DFT results

PBE run on cubic MgAl (space group Fd-3m) finished: calculated band gap = 0.00 eV [experiment: MgAl (phase not stated): band gap = 0 eV (metallic, no gap)]
PET-MAD-S 1.6 (machine-learned potential) run on chalcopyrite CuGaTe2 (space group I-42d), +1.5% [001] uniaxial strain finished: volume = 27.5 Å³/atom
PBE run on trigonal Ti2CN (space group P-3m1), at the lattice parameters of Zr2CN finished: density of states within about 0.2 eV of the Fermi level = 0.570 states/eV per atom, mean Fermi velocity = 2.867 10⁵ m/s
GFN1-xTB (tight binding) run on rhombohedral In7P4As3 (space group R3m) finished: elastic constant C44 = 17.33 GPa, Poisson's ratio (Hill average) = 0.352, Vickers hardness (empirical estimate) = 3.014 GPa, longitudinal speed of sound in a polycrystal = 4.170 km/s, transverse speed of sound in a polycrystal = 1.991 km/s, elastic Debye temperature = 221.8 K
r2SCAN+D3(BJ) run on Sn5ZnO6 (space group Pmm2), +2% uniaxial strain along [010] finished: volume = 17.2 Å³/atom
HSE06@PBE run on Ga5AlP6 (space group C222), -2.4% biaxial strain in the (001) plane finished: calculated band gap = 2.02 eV
WC run on trigonal InBP2 (space group P3m1) finished: density of states within about 0.2 eV of the Fermi level = 0.141 states/eV per atom
PBEsol run on ZnO (remark: without LO-TO splitting) finished: highest zone-center phonon = 531 cm-1 [experiment: highest zone-centre phonon = 552 cm⁻¹ (the silent B1 mode, at 10 K, by inelastic neutron scattering, on a single crystal)]
HSE06@PBE run on trigonal Al4Te2SeS (space group P3m1) finished: calculated smallest direct gap = 1.911 eV
PBEsol run on monoclinic Mg6SeTe5 (space group Cm) (remark: without LO-TO splitting) finished: highest zone-center phonon = 279 cm-1
PBEsol run on L12-ordered Fe3Pt, +2% [001] uniaxial strain finished: volume = 12.4 Å³/atom [experiment: unstrained Fe3Pt (Pm-3m): volume = 12.97 Å³/atom (diffraction)]
PBE+D3 run on chalcopyrite LiInTe2 finished: elastic constant C13 = 27.48 GPa, elastic constant C33 = 45.55 GPa, elastic constant C44 = 18.56 GPa, Poisson's ratio (Hill average) = 0.320, longitudinal speed of sound in a polycrystal = 3.240 km/s, transverse speed of sound in a polycrystal = 1.669 km/s
PBEsol run on C40 NbSi2 (space group P6222) finished: density of states within about 0.2 eV of the Fermi level = 0.366 states/eV per atom, shear modulus (Hill average) = 148.5 GPa, Young's modulus (Hill average) = 352.7 GPa, elastic constant C11 = 372.1 GPa, elastic constant C12 = 78.91 GPa, elastic constant C13 = 82.54 GPa [experiment: shear modulus = 153.2 GPa (single crystal, resonant ultrasound spectroscopy), Young's modulus = 362.8 GPa (single crystal, resonant ultrasound spectroscopy), C11 = 380.2 GPa (single crystal, resonant ultrasound spectroscopy), C12 = 75.9 GPa (single crystal, resonant ultrasound spectroscopy), C13 = 88.3 GPa (single crystal, resonant ultrasound spectroscopy)]
LDA run on trigonal In4Se3S (space group P3m1) finished: hole mass (harmonic mean over directions) = 0.104 m_e
PBEsol run on orthorhombic Ru3Co2Ni (space group Cmmm) finished: volume = 11.8 Å³/atom
PBEsol run on tetragonal AlZrCN (space group P4/mmm), under biaxial strain of +1.5% in the (001) plane finished: volume = 11.3 Å³/atom
PET-OMat-S (machine-learned potential) run on tetragonal Ti2WMoAl12 (space group P4/mmm) finished: shear modulus (Hill average) = 79.10 GPa, Young's modulus (Hill average) = 194.4 GPa, elastic constant C11 = 183.1 GPa, elastic constant C12 = 109.7 GPa, elastic constant C13 = 61.10 GPa, elastic constant C33 = 245.3 GPa
HSE06@PBE run on tetragonal Cd2SSe (space group P-4m2), under biaxial strain of +3% in the (110) plane finished: calculated smallest direct gap = 1.333 eV
r2SCAN run on monoclinic PdPt3SiGe3 (space group Pm), under biaxial strain of -1.5% in the (001) plane finished: calculated band gap = 0.00 eV
PBEsol run on hexagonal YLiSi (space group P-62m) finished: volume = 19.5 Å³/atom
PBE run on trigonal MnZnAsF (space group P3m1), at p = 6 GPa finished: magnetic moment = 1.15 μB/atom
PBEsol run on rhombohedral Ga6AlN3As4 (space group R3m) finished: volume = 17.5 Å³/atom
PET-OMAD-S (machine-learned potential) run on InB2N3 (space group Cmc21), -1.5% biaxial strain in the (100) plane finished: lowest optical phonon at the zone centre (negative if imaginary) = 94.42 cm⁻¹
PBE+D3(BJ) run on trigonal In8Te3Se3S2 (space group P3m1) finished: volume = 30.8 Å³/atom
PBEsol run on Hf6CoBi2 (space group P-62m) finished: density of states within about 0.2 eV of the Fermi level = 0.623 states/eV per atom
r2SCAN run on HgZnSe2 (space group P63mc) finished: density = 6.779 g/cm³, mean distance to the nearest neighbour = 2.509 Å, lattice constant a = 4.169 Å, lattice constant c = 13.80 Å, mean distance from the Se site to its 4 nearest neighbours = 2.569 Å
HSE06@PBE run on monoclinic Zn2GaAl3O8 (space group Cm), -2% [001] uniaxial strain finished: calculated band gap = 4.03 eV
PBE run on Li4AgCl5 (space group R-3m), -1% uniaxial strain along [11-20] finished: calculated band gap = 3.20 eV
PBEsol run on Ge3SiO8 (space group P2), -0.75% biaxial strain in the (100) plane finished: lattice constant a = 4.292 Å, lattice constant b = 5.234 Å, lattice constant c = 4.682 Å, density = 5.905 g/cm³, mean distance to the nearest neighbour = 1.820 Å, shortest distance from Si to its first shell of neighbours = 1.775 Å
CHGNet 0.3.0 (machine-learned potential) run on MgZnCd2O4 (space group Cmc21) finished: volume = 14.5 Å³/atom
HSE06@PBE run on monoclinic Sb2STe2 (space group Cm), at p = 1.5 GPa finished: calculated band gap = 0.30 eV
MEAM (force field) run on L12 MnNi3, under biaxial strain of +0.5% in the (111) plane finished: volume = 11.4 Å³/atom [experiment: unstrained MnNi3 (Pm-3m): volume = 11.60 Å³/atom (diffraction)]